| Crystal | Symmetry | System | Method | Result | observed |
|---|---|---|---|---|---|
| Ca3 S1 Se2 | P-3m1 | at 0.5 GPa | r²SCAN | lattice parameter a 4.133 Å; lattice parameter c 10.13 Å; density 3.438 g/cm³; mean nearest-neighbour (NN) spacing 2.912 Å; shortest Se nearest-neighbour distance 2.945 Å; distance from Se to its farthest first-shell neighbor 2.946 Å | - |
| ScNbAl4 | F-43m | - | r²SCAN | lattice parameter a 7.374 Å; density 4.071 g/cm³; mean nearest-neighbour (NN) spacing 2.753 Å | - |
| Cd2 Mg1 O5 Zn2 | R3m | - | r²SCAN | lattice parameter a 3.331 Å; lattice parameter c 41.99 Å; density 5.676 g/cm³; mean nearest-neighbour (NN) spacing 2.002 Å | - |
| AlB2PAs2 | Imm2 | -2% uniaxial strain along [010] | GGA-PBEsol | lattice parameter a 3.510 Å; b-axis lattice constant 10.32 Å; lattice parameter c 5.128 Å; density 4.102 g/cm³; mean nearest-neighbour (NN) spacing 2.056 Å; shortest Al nearest-neighbour distance 2.312 Å | - |
| Au3 Cu5 | Cmmm | at 3 GPa | r²SCAN | lattice parameter a 7.426 Å; b-axis lattice constant 7.677 Å; lattice parameter c 3.812 Å; density 13.89 g/cm³; mean nearest-neighbour (NN) spacing 2.623 Å; shortest Au nearest-neighbour distance 2.593 Å | - |
| Cl2 H5 N1 | Imm2 | at 4 GPa | HSE06+D3 | lattice parameter a 5.227 Å; b-axis lattice constant 5.487 Å; lattice parameter c 6.521 Å; density 1.597 g/cm³; mean nearest-neighbour (NN) spacing 1.211 Å; shortest H nearest-neighbour distance 1.026 Å | - |
| Y2Ir2In | Immm | +1.5% biaxial strain in the (100) plane | r²SCAN | lattice parameter a 4.314 Å; b-axis lattice constant 5.981 Å; lattice parameter c 8.445 Å; density 10.32 g/cm³; mean nearest-neighbour (NN) spacing 2.791 Å; shortest Ir nearest-neighbour distance 2.582 Å | - |
| potassium bismuth sulfide | R3m | at 3 GPa | r²SCAN | lattice parameter a 4.020 Å; lattice parameter c 22.14 Å; density 5.021 g/cm³; mean nearest-neighbour (NN) spacing 2.887 Å; ⟨d_NN⟩ (S site, 6-fold coordination) 2.971 Å | - |
| Ag1 Cl3 Mg1 | R-3 | - | r²SCAN | lattice parameter a 6.522 Å; lattice parameter c 18.18 Å; density 3.549 g/cm³; mean nearest-neighbour (NN) spacing 2.527 Å | - |
| Cd1 Se1 Te1 Zn1 | I212121 | - | HSE06 | lattice parameter a 6.156 Å; b-axis lattice constant 6.168 Å; lattice parameter c 12.16 Å; density 5.528 g/cm³; mean nearest-neighbour (NN) spacing 2.586 Å; shortest Cd nearest-neighbour distance 2.697 Å | - |
| RbKSb2S4 | C2 | - | r²SCAN | lattice parameter a 8.992 Å; b-axis lattice constant 9.520 Å; lattice parameter c 6.902 Å; density 3.264 g/cm³; mean nearest-neighbour (NN) spacing 2.653 Å; β angle of the conventional unit cell 121.3 degrees | - |
| Ba2 H2 Se1 | P-3m1 | - | r²SCAN | lattice parameter a 4.593 Å; lattice parameter c 7.518 Å; density 4.299 g/cm³; mean nearest-neighbour (NN) spacing 2.829 Å; shortest Ba nearest-neighbour distance 2.715 Å; distance from Ba to its farthest first-shell neighbor 2.808 Å | - |
| inverse perovskite Sr3SnO | - | - | r²SCAN | lattice parameter a 5.146 Å; density 4.844 g/cm³; mean nearest-neighbour (NN) spacing 2.786 Å; mean bond length at the Sr site for 2-fold coordination 2.573 Å | a = 5.139 Å (cubic antiperovskite, single crystal, literature diffraction value), density 4.78 g/cm³ (perovskite type) |
| LaAgPt2Al2 | Cccm | - | r²SCAN | lattice parameter a 5.797 Å; b-axis lattice constant 9.705 Å; lattice parameter c 8.030 Å; density 10.16 g/cm³; mean nearest-neighbour (NN) spacing 2.691 Å | - |
| HgPbS2 | P-4m2 | - | HSE06 | lattice parameter a 4.403 Å; lattice parameter c 6.322 Å; density 6.395 g/cm³; mean nearest-neighbour (NN) spacing 2.653 Å; shortest S nearest-neighbour distance 2.590 Å; distance from S to its farthest first-shell neighbor 2.841 Å | - |
| Br1 Cd3 I2 P1 | Pm | - | r²SCAN | lattice parameter a 7.223 Å; b-axis lattice constant 4.436 Å; lattice parameter c 7.762 Å; density 4.688 g/cm³; mean nearest-neighbour (NN) spacing 2.638 Å; β angle of the conventional unit cell 91.29 degrees | - |